Simulation summary

1. HfZrO4 (space group Pmmn): SevenNet-l3i5+D3(BJ) (machine-learned potential) shear modulus (Hill average) 57.45 GPa, Young's modulus (Hill average) 155.6 GPa, Poisson's ratio (Hill average) 0.354, longitudinal speed of sound in a polycrystal 5.566 km/s, transverse speed of sound in a polycrystal 2.647 km/s, elastic Debye temperature 395.5 K
2. ZnEuTe$_{2}$ (space group R$\bar{3}$m): PBE mean Fermi velocity 1.287 10⁵ m/s, largest spin moment on one atom 6.587 μB
3. Bi$_{2}$Te$_{2}$Se (space group R$\bar{3}$m), (0001) in-plane biaxial strain of -4.5%, no out-of-plane cell relaxation: SevenNet-0+D3(BJ) (machine-learned potential) (remark: without LO-TO splitting) highest zone-center phonon frequency 164 cm⁻¹ [lab value: unstrained Bi2Te2Se (R-3m): highest zone-centre phonon 154.7 cm⁻¹ (4 K, Raman scattering)]
4. NiCo$_{2}$Ir (space group P3m1): PET-OMat-S (machine-learned potential) elastic constant C44 83.73 GPa, Poisson's ratio (Hill average) 0.294, longitudinal speed of sound in a polycrystal 5.301 km/s, transverse speed of sound in a polycrystal 2.864 km/s, elastic Debye temperature 414.8 K
5. Ga$_{2}$InAsSb$_{2}$ (space group I$\bar{4}$m2), +1% strain applied along the [100] axis: r2SCAN volume 28.9 Å³ per atom
6. Nb$_{2}$Ti$_{3}$MoN$_{6}$ (space group P4/mmm): PET-OMat-S (machine-learned potential) bulk modulus 277 GPa
7. AlGa$_{5}$P$_{4}$As$_{2}$ (space group Cm), (100)-plane biaxial strain: -3%: GFN1-xTB (tight binding) energy relative to the unstrained cell 13.53 meV/atom, mean in-plane stress, positive in tension -3.322 GPa
8. ordered Si$_{0.5}$Ge$_{0.5}$ (space group R$\bar{3}$m): LDA lattice constant a 3.901 Å, lattice constant c 19.07 Å, density 3.993 g/cm³, mean distance to the nearest neighbour 2.360 Å, shortest distance from Si to its first shell of neighbours 2.332 Å, longest distance from Si to its first shell of neighbours 2.387 Å
9. ZnBa$_{2}$N$_{2}$ (space group I4/mmm): PBE (remark: doubtful: it includes the strain energy of another functional's geometry) formation energy -0.43 eV per atom
10. ZnFeO$_{2}$ (space group C2/m): PBEsol (remark: not the ground state) volume 9.7 Å³ per atom
11. WNb$_{2}$Cr$_{3}$N$_{6}$ (space group Cmmm): PET-OMat-S (machine-learned potential) formation energy -0.50 eV per atom
12. GeSi$_{2}$O$_{6}$ (space group C2), uniaxial ε_[100] = +3%, ε$_{⊥}$ = 0: HSE06@PBE computed band gap 6.37 eV